First-principles data

## ordered GaP0.25As0.5Sb0.25 (space group R3m, no. 160)
PET-MAD-S 1.6 (machine-learned potential) results
bulk modulus: 62 GPa

## Bi2 Mn1 Ni1 (space group P-3m1, no. 164)
SevenNet-l3i5 (machine-learned potential) results
bulk modulus: 76 GPa

## ordered Sn0.5Si0.5C (space group P63mc, no. 186)
PBE+D3(BJ) results
bulk modulus: 157 GPa

## P1 Ta1 (space group I41md, no. 109)
PBE results
bulk modulus: 205 GPa
experiment: bulk modulus 225 GPa (synchrotron XRD in a diamond anvil cell)

## Cd4 Se1 Sn1 Te4 (space group R3m, no. 160)
PET-OMAD-S (machine-learned potential) results
bulk modulus: 53 GPa

## quartz (SiO2) (space group P3221, no. 154)
LDA results
remark: doubtful: the cell is unstable against strain in DFT
bulk modulus: 50 GPa
experiment: bulk modulus 37 GPa (quartz, adiabatic)

## ordered Ge0.25Sn0.5Si0.25O2 (space group Cmm2, no. 35)
MACE-MPA-0 (machine-learned potential) results
bulk modulus: 200 GPa

## Hf1 Mo2 N3 (space group P-3m1, no. 164)
PET-OMat-S (machine-learned potential) results
bulk modulus: 291 GPa

## Mo1 Nb1 (space group Pm-3m, no. 221)
PBEsol results
bulk modulus: 234 GPa

## hexagonal close-packed Mg
MACE-MPA-0 (machine-learned potential) results
bulk modulus: 38 GPa
experiment: bulk modulus 34 GPa (polycrystal, 298 K, approximate)

## Ag3 Pt1 (space group Pm-3m, no. 221), same cell size and shape as Ag3In
PBE results
bulk modulus: 62 GPa

## Ni1 O1 (space group Fm-3m, no. 225)
rigid-ion Morse (force field) results
remark: not the ground state
bulk modulus: 195 GPa
experiment: bulk modulus 191 GPa

## Cd1 Co1 S2 (space group R3m, no. 160)
PET-OMat-S (machine-learned potential) results
bulk modulus: 67 GPa

## hcp Li (space group P63/mmc)
PET-MAD-S 1.6 (machine-learned potential) results
bulk modulus: 13 GPa
experiment: Li (Im-3m): bulk modulus 12 GPa (298 K)

## ordered NaTa0.5Nb0.5O3 (space group R3, no. 146)
PBE results
bulk modulus: 78 GPa

## Fe2 Ni2 Pd1 Pt3 (space group Cmmm, no. 65)
EAM (force field) results
bulk modulus: 205 GPa

## Cr4CN3 (space group Pm-3m)
MACE-MPA-0 (machine-learned potential) results
remark: not the ground state
bulk modulus: 215 GPa

## In5 Li1 Te8 (space group C2, no. 5)
PET-OMat-S+D3(BJ) (machine-learned potential) results
bulk modulus: 25 GPa

## epsilon-InSe (space group P-6m2)
PBE+D3(BJ) results
bulk modulus: 27 GPa
experiment: InSe (γ, R3m): bulk modulus 24 GPa (single crystal, single-crystal XRD)

## N3 Nb1 Ti1 Zr1 (space group P3m1, no. 156)
PET-OMat-S (machine-learned potential) results
bulk modulus: 265 GPa

## Hf1 Si5 W3 (space group Cm, no. 8)
MACE-MPA-0 (machine-learned potential) results
bulk modulus: 225 GPa

## Cu2 Na1 (space group Fd-3m, no. 227)
LDA results
bulk modulus: 84 GPa

## α-MoB2 (space group P6/mmm)
r2SCAN results
bulk modulus: 313 GPa
experiment: bulk modulus 317 GPa (powder, synchrotron XRD in a diamond anvil cell to 32.1 GPa)

## Al1 Cu1 (space group Pm-3m, no. 221), same cell size and shape as NiAl
MACE-MPA-0 (machine-learned potential) results
bulk modulus: 189 GPa

## cubic PdS2
PBEsol results
remark: doubtful: the cell is unstable against strain in DFT
bulk modulus: 115 GPa

## rock-salt CdS (space group Fm-3m, no. 225)
PBEsol results
bulk modulus: 84 GPa
experiment: CdS (wurtzite, P63mc): bulk modulus 62 GPa (298 K)

## Au2 Cd1 Ge1 Ru2 (space group P-6m2, no. 187)
MACE-MPA-0 (machine-learned potential) results
bulk modulus: 156 GPa

## Au5CuSn6 (space group P-3m1)
SevenNet-0 (machine-learned potential) results
bulk modulus: 70 GPa

## Fe1 Se1 Te1 (space group Pmn21, no. 31)
PBEsol results
bulk modulus: 122 GPa

## Pb2Sc2Te5 (space group Cm)
SevenNet-l3i5 (machine-learned potential) results
bulk modulus: 29 GPa

## ordered Ga0.75In0.25Sb (space group Cm, no. 8)
MACE-MPA-0 (machine-learned potential) results
bulk modulus: 47 GPa

## Cu2 In1 O4 Sc1 (space group P-3m1, no. 164)
PBEsol results
bulk modulus: 141 GPa